Simulation summary

With DFT (PBEsol), we obtain for orthorhombic ordered Ga<sub>0.5</sub>Al<sub>0.5</sub>N (space group Pmmn) (+3% shear strain between [010] and [001]) (remark: without LO-TO splitting) a highest-frequency Γ mode without LO–TO splitting of 674 cm⁻¹. With DFT (r2SCAN), we obtain for α-SnS (+2.4% biaxial strain in the (010) plane) (remark: without LO-TO splitting) a highest-frequency Γ mode without LO–TO splitting of 296 cm⁻¹. With BEEF-vdW, we obtain for RhSn (space group P63/mmc) (remark: doubtful) a Fermi-surface average of v<sub>F</sub> of 7.614 10⁵ m/s. Calculations on V3CN2 (space group Ima2) with DFT (PBEsol) yield a Debye temperature from elastic wave velocities of 834.6 K. With DFT (r2SCAN), we obtain for trigonal AlIn<sub>2</sub>P<sub>3</sub> (space group P-3m1) (-3% biaxial strain in the (0001) plane) a N(E) within ~0.2 eV of E<sub>F</sub> of 0.433 states/eV per atom, a polarization-averaged intraband plasma energy of 5.262 eV, an intraband plasma frequency ω<sub>p</sub> (E ∥ ab) of 5.381 eV, a Drude plasma energy ħω_p along the c axis of 5.015 eV, a ρ<sub>0λ</sub> averaged over transport directions of 13.33 10⁻¹⁶ Ω m² and a (ρλ)_ab of 12.33 10⁻¹⁶ Ω m². Calculations on PbSi3Ge4 (space group R3m) (-2.25% biaxial strain in the (0001) plane) with DFT (PBEsol) (remark: without LO-TO splitting) yield a highest-frequency Γ mode without LO–TO splitting of 394 cm⁻¹. With HSEsol, we obtain for tetragonal RuBaAs (space group P4/nmm) a bulk modulus of 35 GPa. With DFT-LDA, we obtain for ZrNi2Sn (space group P63/mmc) an E<sub>f</sub> of -0.60 eV/atom. Calculations on TiRhAl2 (space group P-6m2) with DFT (PBEsol) yield a Debye temperature from elastic wave velocities of 491.3 K. With PBEsol+DMFT, we obtain for TiB (space group Cmcm) a max. long-lived d moment (PM state) of 0.079 Bohr magnetons, a largest unscreened (instantaneous) d-shell local moment of 1.574 Bohr magnetons and a mass enhancement factor of 1.139. With PBEsol on HSE06 bands + spin-orbit coupling, we obtain for trigonal SiP (space group P-3m1) (+1% biaxial strain in the (0001) plane) an electron mobility (directional average, 300 K) of 164.8 cm² V⁻¹ s⁻¹, a mean electron mobility in the plane of strain at 300 K of 159.6 cm² V⁻¹ s⁻¹, a mobility of electrons along the normal to the strained plane at T = 300 K of 175.1 cm² V⁻¹ s⁻¹, a μ<sub>p</sub> at 300 K (isotropic average) of 326.0 cm² V⁻¹ s⁻¹, a 300 K average hole mobility in the plane of the applied strain of 151.8 cm² V⁻¹ s⁻¹ and a hole mobility μ<sub>h</sub> normal to the plane of strain at 300 K of 674.5 cm² V⁻¹ s⁻¹. With HSEsol, we obtain for full-Heusler SnCo<sub>2</sub>Mn a N(E) within ~0.2 eV of E<sub>F</sub> of 0.634 states/eV per atom, a spin polarization around the Fermi energy of -56.59 % and a largest local magnetic moment (spin contribution) of 3.866 Bohr magnetons. Measurements on SnCo2Mn (Fm-3m) find an ordered moment of 3.6 μB (L2_1, for Mn). Calculations on tetragonal Pb<sub>2</sub>NiRhCa (space group I-4m2) with DFT (PBEsol) (remark: without LO-TO splitting) yield a highest-frequency Γ mode without LO–TO splitting of 194 cm⁻¹. With DFT-LDA, we obtain for rhombohedral IrCa<sub>2</sub>B (space group R3m) (remark: doubtful) a Fermi-surface average of v<sub>F</sub> of 3.702 10⁵ m/s. With DFT (r2SCAN), we obtain for rhombohedral SnSi<sub>8</sub>C (space group R3m) (remark: without LO-TO splitting) a highest-frequency Γ mode without LO–TO splitting of 734 cm⁻¹. With PET-OMat-S (machine-learned potential), we obtain for cubic SnNiSb (space group F-43m) (remark: without LO-TO splitting) a highest-frequency Γ mode without LO–TO splitting of 134 cm⁻¹. With HSE06+BSE, we obtain for rhombohedral SbAlF<sub>6</sub> (space group R-3) (on the lattice of IrAlF6) a lowest direct exciton binding energy of 0.952 eV, a lowest dipole-allowed exciton energy of 4.651 eV and a 589 nm refractive index with excitonic contributions included of 1.774. Calculations on MgZn3S4 (space group P-4m2) with evGW0@r2SCAN yield a calculated minimum direct energy gap of 4.058 eV. Experimentally, Zn0.75Mg0.25S (alloy, P63mc) has a band gap of 3.95 eV (film, 300 K, optical transmission). Calculations on tetragonal NiMgP (space group P4/nmm) with hybrid DFT (HSE06) yield a N(E) within ~0.2 eV of E<sub>F</sub> of 0.357 states/eV per atom, an arithmetic mean of the Voigt and Reuss shear moduli of 58.86 GPa, a Young's modulus E in the Hill approximation of 151.1 GPa, a stiffness matrix element C11 of 190.3 GPa, a stiffness matrix element C12 of 64.38 GPa and a stiffness matrix element C13 of 82.58 GPa. With hybrid DFT (HSE06), we obtain for Al5P4Sb (space group R3m) (remark: doubtful: it includes the strain energy of another functional's geometry) an E<sub>f</sub> of -0.58 eV/atom. With HSEsol, we obtain for tetragonal ZrRu<sub>2</sub>Ge (space group P4/mmm) (remark: doubtful: the cell and its end members may not have kept one structure) an enthalpy of mixing ΔH<sub>mix</sub> from the Pm-3m end members RuGe and RuZr of -133.0 meV atom⁻¹. With BLYP, we obtain for tetragonal Ag<sub>2</sub>CaGeSi (space group I4mm) a N(E) within ~0.2 eV of E<sub>F</sub> of 0.316 states/eV per atom. Calculations on MgO2 (space group Immm) with hybrid DFT (HSE06) yield a density of 3.295 g cm⁻³, a mean distance to the closest neighbouring atom of 1.676 Å, a lattice parameter along the a axis of 3.441 Å, a cell parameter along the b axis of 3.864 Å, a length of lattice vector c of 4.269 Å and an average distance from the Mg site to its 8 nearest neighbors of 2.177 Å. Experimentally, MgO2 (Pa-3) has a density of 3.3 g/cm³. With DFT-LDA, we obtain for rhombohedral AlGaB<sub>3</sub>N<sub>5</sub> (space group R3m) (at 20 GPa) an atomic volume of 7.2 Å^3/atom.